Simulation summary

Pb₂BiTaS₆ (space group C2/m) / DFT (PBE) / E_form: -0.53 eV per atom
VNbO₄ (space group Pmma), +1.5% uniaxial strain along [010] / DFT (PBE) / cell volume per atom: 18.0 Å³/atom
Cr3Nb3Si2 (space group R32) / MACE-MPA-0 (machine-learned potential) / cell volume per atom: 14.2 Å³/atom
anti-CdCl2-type Cs2O (space group R-3m), +1% biaxial strain in the (0001) plane / DFT (PBEsol) / lattice parameter along the a axis: 4.166 angstrom / unit-cell edge length c: 20.52 angstrom / volumetric mass density: 4.551 g cm⁻³ / ⟨d_NN⟩: 2.832 angstrom / shortest O–X distance (X in the first shell): 2.832 angstrom / distance from O to its farthest first-shell neighbor: 2.832 angstrom [experimental value: unstrained Cs2O (CdCl2 type, R-3m): density = 4.69 g/cm³ (pycnometric); unstrained Cs2O (anti-CdCl2 type, R-3m): a = 4.256, c = 18.99 Å (single crystal, single-crystal X-ray diffraction)]
NiAuSn₈ (space group C222), +1% biaxial strain in the (001) plane / DFT (PBEsol) / lattice parameter along the a axis: 6.464 angstrom / b lattice parameter: 11.54 angstrom / unit-cell edge length c: 6.388 angstrom / volumetric mass density: 8.400 g cm⁻³ / ⟨d_NN⟩: 2.720 angstrom / shortest Au–X distance (X in the first shell): 2.860 angstrom
SiC (space group P-6m2), +2.4% biaxial strain in the (0001) plane / GFN1-xTB (tight binding) / cell volume per atom: 16.5 Å³/atom [experimental value: unstrained SiC (R3m): volume = 10.33 Å³/atom (diffraction)]
TiZr₂O₆ (space group P3̄m1), on the lattice of HfZr2O6 / hybrid DFT (HSE06) / calculated band gap: 3.35 eV
zinc-blende ZnSe (space group F-43m), +1.5% biaxial strain in the (001) plane / GW (G₀W₀@PBE) / calculated lowest direct bandgap: 2.243 eV [experimental value: unstrained ZnSe (F-43m): band gap = 2.58 eV (298 K, direct)]